hexagonal ordered Rb0.5Cs0.5ScS2 [P-6m2]
functional: GW (G₀W₀@PBEsol)
calculated direct gap E_g,dir: 3.990 eV

monoclinic HgBa2O2Br2 [C2/m]
functional: SevenNet-l3i5+D3(BJ) (machine-learned potential)
G_Hill: 14.38 GPa
aggregate Young's modulus Y (VRH): 38.24 GPa
Poisson's ratio (Hill): 0.330
longitudinal sound velocity v_l (polycrystalline): 3.098 km/s
polycrystalline transverse sound velocity: 1.560 km/s
Θ_D (elastic): 174.1 K

wolframite-type NiMoO4 [P2/c], -3% biaxial strain in the (001) plane
functional: PBEsol+U
remark: not the ground state
maximum spin magnetic moment on a single atom: 1.748 μB
lab value: unstrained NiMoO4 (C2/m): ordered moment = 1.45 μB (for Ni, 1.5 K, neutron powder diffraction)

K2AuH5 [I4mm]
functional: TASK
remark: doubtful
directionally averaged hole effective mass (harmonic mean): 2.595 m_e